DFT results

## ZrSe$_{2}$, freestanding sheet, -1.2% uniaxial strain along a shortest lattice vector
MACE-MPA-0 (machine-learned potential) results
remark: without LO-TO splitting
highest-frequency Γ mode without LO–TO splitting: 238 cm^-1

## Sb2S3, sheet
HSE06@PBE results
calculated minimum direct energy gap: 1.458 eV

## Si$_{2}$CSn (Pmm2), at 12 GPa
PET-OMAD-S (machine-learned potential) results
average volume per atom: 15.8 Å^3/atom

## GaB$_{3}$N$_{4}$ (C2/m)
rev-vdW-DF2 results
calculated VBM–CBM gap: 1.51 eV

## Hf$_{2}$ZrNbO$_{8}$ (Pmm2), +2% uniaxial strain along [100], other dimensions held
DFT-PBE results
remark: doubtful
N(E) within ~0.4 eV of E$_{F}$: 0.255 states/eV per atom

## MnCl$_{2}$, freestanding sheet, on the lattice of CoCl2
hybrid DFT (HSE06) results
calculated VBM–CBM gap: 3.84 eV

## Pb$_{2}$FeNbO$_{6}$ (P4/mmm)
DFT-PBEsol results
remark: not the ground state; doubtful: it includes the strain energy of another functional's geometry
formation energy: -1.82 eV/atom

## Pb$_{2}$SnTiO$_{6}$ (R3m)
DFT (r2SCAN) results
hole effective mass (harmonic mean over directions): 0.785 m0
energy difference ΔE with respect to the Pmm2 phase: 3.07 meV per atom

## Co$_{3}$NiSi$_{4}$ (R3), on the lattice of Co3PtSi4
DFT (r2SCAN) results
N(E) within ~0.2 eV of E$_{F}$: 0.405 states/eV per atom

## Pt$_{4}$Pd$_{2}$Ge$_{3}$ (Amm2), on the lattice of Pt4Ni2Ge3
optB88-vdW results
N(E) within ~0.2 eV of E$_{F}$: 0.255 states/eV per atom

## ZrVS$_{4}$ (P-6m2), on the lattice of ZrMoS4
vdW-DF results
remark: doubtful
N(E) within ~0.2 eV of E$_{F}$: 0.118 states/eV per atom
degree of spin polarisation around E$_{F}$: 48.38 %

## SnCd$_{3}$Se$_{3}$Te (Pm), on the lattice of SnGe3Se3Te
rev-vdW-DF2 results
N(E) within ~0.2 eV of E$_{F}$: 0.174 states/eV per atom

## MnFe$_{2}$PtNi$_{8}$ (P4mm)
DFT-PBE results
N(E) within ~0.4 eV of E$_{F}$: 0.857 states/eV per atom
degree of spin polarisation around E$_{F}$: -38.14 %
highest spin moment of any atom: 3.253 Bohr magnetons

## O3-NaCoO$_{2}$ (R-3m), +3% uniaxial strain along [1-100], other dimensions held
WC results
calculated minimum direct energy gap: 0.772 eV

## hexagonal diamond Si, +1% uniaxial strain along [1-100]
SCC-DFTB (tight binding) results
remark: without LO-TO splitting
highest-frequency Γ mode without LO–TO splitting: 507 cm^-1
measured: unstrained Si (4-layer polytype, P63/mmc): highest zone-centre phonon 516 cm⁻¹ (powder, Raman at room temperature)

## Cu$_{2}$NiO$_{3}$ (P4$_{2}$/mmc), +1.2% uniaxial strain along [110]
DFT-PBE results
unit-cell parameter a: 2.911 Å
unit cell dimension c: 15.44 Å
crystal density: 5.937 g/cm3
nearest-neighbor distance averaged over all atoms: 1.930 Å
smallest first-neighbour distance of nickel: 1.902 Å
longest Ni–X distance (X = first-shell neighbor): 1.902 Å

## RbBi2 (Fd-3m)
DFT (LDA) results
average volume per atom: 35.3 Å^3/atom

## Ni$_{3}$Sn$_{2}$Bi$_{2}$ (C2/m), -1.5% biaxial strain in the (001) plane
DFT (LDA) results
N(E) within ~0.2 eV of E$_{F}$: 0.449 states/eV per atom
strain energy: 3.929 meV per atom
average in-plane stress (tensile positive): -2.383 GPa

## Li$_{2}$BiSbO$_{4}$ (Pmma)
DFT (r2SCAN) results
average volume per atom: 13.2 Å^3/atom

## PtS$_{2}$ (P-3m1), -0.8% uniaxial strain along [1-100]
PBE0 results
calculated VBM–CBM gap: 1.12 eV
measured: unstrained PtS2 (P-3m1): band gap 0.95 eV (layer-type structure)

## Ag2CO3 (P63/mmc), on the lattice of Na2CO3
DFT (r2SCAN) results
average electron effective mass: 0.46 m0

## Ag3LiCl2Br2 (R-3m), at 1 GPa
GFN1-xTB (tight binding) results
average volume per atom: 21.0 Å^3/atom

## Sn$_{2}$Ge$_{5}$Si (P3m1), -0.8% biaxial strain in the (0001) plane
DFT-PBEsol results
strain perpendicular to the (0001) plane: 0.296 %

## PdPtNi$_{2}$Si$_{4}$ (Pm)
LDA+SOC results
N(E) within ~0.2 eV of E$_{F}$: 0.270 states/eV per atom